First-principles data

Q: What does PBEsol give for monoclinic Pd1 Se4 Sn1 (space group P21/c)?
A: The mean atomic volume is 23.2 Å^3/atom.

Q: What does HSE06 give for monoclinic Ag2 Li1 Rb3 Sb2 (space group Pm)?
A: The mean atomic volume is 35.8 Å^3/atom.

Q: What does LDA give for tetragonal Bi1 Ge1 Sc1 Te4 (space group I-4m2)?
A: The mean atomic volume is 30.1 Å^3/atom.

Task: estimate the PBEsol result for monoclinic Co8 Fe3 Ni1 Pd1 (space group Cm).
Answer: mean atomic volume 11.0 Å^3/atom

Q: What does r2SCAN give for BaAg2SiSe2Te2 (space group C2)?
A: The mean atomic volume is 29.4 Å^3/atom.

Q: What does MACE-MPA-0 (machine-learned potential) give for monoclinic Au1 Ca4 Cd3 Zn8 (space group Cm)?
A: The mean atomic volume is 21.1 Å^3/atom.

Q: What does MACE-MPA-0 (machine-learned potential) give for tetragonal Al6 Nb1 Ti1 (space group P4/mmm)?
A: The mean atomic volume is 15.7 Å^3/atom.

Q: What does PET-OMat-S (machine-learned potential) give for tetragonal Ca1 Ge2 Ir1 Mn1 (space group I-4m2)?
A: The mean atomic volume is 18.0 Å^3/atom.

Task: estimate the MACE-MPA-0 (machine-learned potential) result for monoclinic Cr1 P8 Ti1 (space group C2).
Answer: mean atomic volume 15.7 Å^3/atom

Q: What does r2SCAN give for HfIr2In (space group I4/mmm)?
A: The mean atomic volume is 16.9 Å^3/atom.

Task: estimate the r2SCAN+D3(BJ) result for 1T-HfS2 (space group P-3m1).
Answer: mean atomic volume 22.2 Å^3/atom

Task: estimate the r2SCAN+SOC result for rhombohedral Ca4 Pd1 Pt2 (space group R-3m).
Answer: mean atomic volume 23.8 Å^3/atom

Q: What does PET-OMAD-S (machine-learned potential) give for tetragonal Cu8 Ge3 Si1 (space group I4mm)?
A: The mean atomic volume is 13.1 Å^3/atom.

Task: estimate the MACE-MPA-0 (machine-learned potential) result for trigonal O6 S1 Se2 Yb6 (space group P-31m) (remark: doubtful: it relaxed to a cell whose proportions differ from the given one's by over 8%).
Answer: mean atomic volume 18.6 Å^3/atom

Q: What does PET-OMat-S (machine-learned potential) give for tetragonal Al1 Ca2 Cu3 Sn4 (space group P-4m2)?
A: The mean atomic volume is 22.1 Å^3/atom.

Q: What does PBEsol give for trigonal C1 Sc2 (space group P-3m1)?
A: The mean atomic volume is 17.5 Å^3/atom.

Q: What does MACE-MPA-0 (machine-learned potential) give for hexagonal Au2 Pd1 Zn3 Zr3 (space group P-62m)?
A: The mean atomic volume is 18.1 Å^3/atom.

Task: estimate the HSE06 result for Li2CaY3S6 (space group C2/m).
Answer: mean atomic volume 20.9 Å^3/atom

Experiment gives PdGa (P213) a volume of 14.68 Å³/atom (295 K, diffraction).
Q: What does r2SCAN give for B20 PdGa?
A: The mean atomic volume is 14.7 Å^3/atom.

Task: estimate the PBEsol result for cubic Co1 Ga1 Hg1 Rh1 (space group F-43m).
Answer: mean atomic volume 14.3 Å^3/atom

Q: What does r2SCAN give for Cr6IrRh (space group Pm-3)?
A: The mean atomic volume is 12.1 Å^3/atom.

Task: estimate the HSE06 result for antiperovskite Na3TeH.
Answer: mean atomic volume 21.1 Å^3/atom

Task: estimate the r2SCAN result for orthorhombic Pd4 Sc3 Ti1 (space group Fmmm).
Answer: mean atomic volume 17.4 Å^3/atom

Task: estimate the SevenNet-0 (machine-learned potential) result for monoclinic Bi1 Fe1 Sc4 (space group C2/c).
Answer: mean atomic volume 22.6 Å^3/atom